Calculated properties

formula	space group	case	lab value	functional	remark	electron affinity [eV]
MgCdZn₂O₄	Cm	(010) facet, 6.6 Å thick	-	GGA-PBEsol	-	4.5
Sb₂SeTe₂	-	atomically thin sheet	-	GGA-PBEsol	doubtful	4.2
lutetium trifluoride (LuF₃)	P-3m1	(10-10) facet, 10.1 Å thick	-	GGA-PBEsol	-	2.3
orthorhombic GeS	Pnma	sheet, 3 layers	GeS (Pnma): electron affinity 4.11 eV (photoemission ionisation energy minus band gap)	PBE0@PBE	-	3.0
Li₃LaBi₂	-	(10-10) slab, thickness ~12 Å, Cu replacing the outermost Li atoms	-	GGA-PBEsol	-	4.4
BiSbN₂F₂	C2/c	atomically thin sheet, 1L nanosheet	-	DFT-LDA	-	5.0
silicon(IV) sulfide (SiS₂)	-	atomically thin sheet	-	HSE06@PBE	-	3.4
boron monophosphide (BP)	P6₃/mmc	atomically thin sheet, 1L nanosheet	-	HSEsol	-	4.1
titania(B)	-	(001) facet, 18.8 Å thick	TiO2 (phase not stated): electron affinity 4.2 eV (approximate, solar cell photoanode)	GGA-PBEsol	-	4.4
Pb3S2Se	P-3m1	(11-20) surface, 4.3 Å film	-	GGA-PBE	-	3.1
Bi3SbSe3Te3	-	neutral Te vacancy (next to 3 Bi) in a sheet, 20-atom cell	-	RPBE	doubtful	4.5
β-gallium(II) selenide	P6₃/mmc	atomically thin sheet, 2 ML	GaSe (phase not stated): electron affinity 3.35 eV	revPBE+D3	-	3.6
PbSn₄Se₅	I4/mmm	(100) facet, 4.3 Å thick	-	r2SCAN meta-GGA	-	3.5
In₄Te₂SeS	Cm	atomically thin sheet, 2 ML	-	PBE+D3(BJ)	doubtful	4.3
cadmium(II) selenide (CdSe)	-	(10-10) slab, thickness ~15 Å, S replacing the outermost Se atoms	-	GGA-PBEsol	-	4.7
CdHgZnSe₃	P3m1	(11-20) facet, 4.3 Å thick	-	GGA-PBE	-	4.0
indium monochloride (InCl)	Cmcm	(001) facet, 6.7 Å thick	-	rSCAN	-	3.2
SiO2	I-4	(110) surface, 12.5 Å film	SiO2 (phase not stated): electron affinity 0.9 eV	optB88-vdW	-	4.5
diamond cubic elemental silicon	-	(111) facet, H-capped slab of thickness 18.9 Å	-	HSEsol	-	3.7
ordered Si₁.₅Ge₀.₅C	C222₁	(110) facet, 4.5 Å thick	-	PW91	-	4.2
ordered Sb₂Se₁.₅Te₁.₅	Cm	atomically thin sheet, 2 ML	-	PBE+D3(BJ)	doubtful	4.3
zinc silicon nitride (ZnSiN₂)	R3m	(11-20) facet, 4.6 Å thick	-	HSE06@PBE	-	4.3
α-germanium monoselenide	Pnma	atomically thin sheet, 1L nanosheet	GeSe (Pnma): electron affinity 4.27 eV (ionisation energy less the band gap)	r²SCAN+rVV10	-	3.3
α-lead difluoride	-	(010) facet, 9.6 Å thick	-	HSE06@PBE	-	1.6